Calculated properties

Calculations on orthorhombic Ba2YInSe5 (Cmc21, orthorhombic) with DFT-PBE yield an average volume per atom of 31 A^3/atom. Experiment gives it a volume of 29.37 Å³/atom (153 K, diffraction). Calculations on rhombohedral LiSn2As2 (R-3m, rhombohedral) with vdW-DF2 yield an average volume per atom of 28 A^3/atom. Calculations on Re3B (Cmcm) with rVV10 yield an average volume per atom of 13 A^3/atom. In experiments on it, the volume is 12.21 Å³/atom (diffraction). With revPBE+D3, we obtain for rhombohedral manganese bismuth telluride (Bi2MnTe4) (R-3m, rhombohedral) (remark: D3 may have made this false) an average volume per atom of 30 A^3/atom. Experiment gives it a volume of 31.69 Å³/atom (diffraction).